Simulation summary

r²SCANh run on SrCaNI (P-6m2), S substituting for I (next to 6 Ca), 1 in 8 finished: calculated largest energy gap near the Fermi level = 2.683 eV, calculated gap between the highest occupied and lowest unoccupied levels = 0.000 eV, total spin magnetic moment of the cell = 1 Bohr magnetons, maximum atom-resolved spin moment = 0.238 Bohr magnetons
DFT-HSE06 run on Ba2Cu3VS6 (C2/c), P(S) defect (4-fold site), 1 in every 12 substituted finished: calculated largest energy gap near the Fermi level = 1.145 eV, calculated gap between the highest occupied and lowest unoccupied levels = 0.000 eV
SOGGA run on ordered Mg0.2Zn0.8Te (I-4m2) finished: calculated largest energy gap near the Fermi level = 1.287 eV, calculated gap between the highest occupied and lowest unoccupied levels = 1.287 eV
DFT-r2SCAN run on ordered Ge0.5625Si0.4375 (R3m), C(Ge) defect (site 6 of 9), 1 in every 27 substituted finished: calculated largest energy gap near the Fermi level = 0.277 eV, calculated gap between the highest occupied and lowest unoccupied levels = 0.277 eV
evGW0@r²SCAN run on LaTaO4 (Cmc2_1), Y(Ta) defect, 1 in every 4 substituted finished: calculated largest energy gap near the Fermi level = 5.998 eV, calculated gap between the highest occupied and lowest unoccupied levels = 5.998 eV
DFT-HSE06 run on ZnN6 (P1), C(N) defect (site 5 of 8), 1 in every 24 substituted finished: calculated largest energy gap near the Fermi level = 2.541 eV, calculated gap between the highest occupied and lowest unoccupied levels = 2.183 eV, total spin magnetic moment of the cell = 1 Bohr magnetons, maximum atom-resolved spin moment = 0.307 Bohr magnetons
optB88-vdW run on Hf2SnS4Se2 (P3m1), Se(S)^{0} defect (site 4 of 4), simulation box of 36 atoms finished: calculated largest energy gap near the Fermi level = 0.483 eV, calculated gap between the highest occupied and lowest unoccupied levels = 0.483 eV
SG4 run on delafossite AgAlO2 (R-3m), Sn substituting for Al, 1 in 7 finished: calculated largest energy gap near the Fermi level = 0.984 eV, calculated gap between the highest occupied and lowest unoccupied levels = 0.000 eV [measured: undoped AgAlO2 (R-3m): optical gap = 3.6 eV (powder, diffuse reflectance)]
DFT-HSE06 run on ordered Ga0.625Al0.375As0.75Sb0.25 (Pm), Sn(Sb) defect (next to 1 Al and 3 Ga), 1 in every 4 substituted finished: calculated largest energy gap near the Fermi level = 0.623 eV, calculated gap between the highest occupied and lowest unoccupied levels = 0.000 eV
DFT-HSE06 run on ordered AlP0.75As0.25 (P-4m2), Sn(Al) defect (next to 4 P), 1 in every 16 substituted finished: calculated largest energy gap near the Fermi level = 2.015 eV, calculated gap between the highest occupied and lowest unoccupied levels = 0.000 eV
DFT-HSE06 run on Sr4Sn4O11 (Pm) finished: calculated largest energy gap near the Fermi level = 1.204 eV, calculated gap between the highest occupied and lowest unoccupied levels = 0.631 eV
DFT-HSE06 run on Sr2SbBr (R-3m), Sn substituting for Sb, 1 in 7 finished: calculated largest energy gap near the Fermi level = 0.569 eV, calculated gap between the highest occupied and lowest unoccupied levels = 0.418 eV, total spin magnetic moment of the cell = 1 Bohr magnetons, maximum atom-resolved spin moment = 0.286 Bohr magnetons
DFT-HSE06 run on GaAl5As3Sb3 (Cm) finished: calculated largest energy gap near the Fermi level = 1.306 eV, calculated gap between the highest occupied and lowest unoccupied levels = 1.306 eV
DFT-HSE06 run on Ag2BiAlS4 (Pmn2_1) finished: calculated largest energy gap near the Fermi level = 2.022 eV, calculated gap between the highest occupied and lowest unoccupied levels = 2.022 eV
DFT-HSE06 run on InAl2NP2 (Imm2), V(Al)^{0} defect, simulation box of 30 atoms finished: calculated largest energy gap near the Fermi level = 0.553 eV, calculated gap between the highest occupied and lowest unoccupied levels = 0.553 eV, total spin magnetic moment of the cell = 1 Bohr magnetons, maximum atom-resolved spin moment = 0.395 Bohr magnetons
DFT-HSE06 run on Cs2AcLaS4 (P2/m) finished: calculated largest energy gap near the Fermi level = 3.472 eV, calculated gap between the highest occupied and lowest unoccupied levels = 3.472 eV